First-principles data

crystal; symmetry; system; experiment; theory; theoretical minimum direct band gap [eV]
ordered In0.2Al0.8N; R-3m; +0.8% biaxial strain parallel to (0001); In0.2Al0.8N (alloy, P63mc): band gap = 4.24 eV (film, along c, 300 K, spectroscopic ellipsometry); HSE; 4.499
Mg2CdZn3O6; P3m1; -1.6% biaxial strain parallel to (10-10); -; GGA-PBEsol; 1.354
ZnGeIn4O8; R3m; -; -; HISS; 1.990
gamma-Y2Si2O7; -; -; -; DD-r2SCANH; 8.530